Ti$_4$AlN$_3$ MAX phase, under uniaxial strain of -1.2% in the [11$\bar{2}$0] direction
functional: DFT-PBE
volume: 11.3 Å³/atom
observed: unstrained Ti4AlN3 (P63/mmc): volume = 11.33 Å³/atom (diffraction)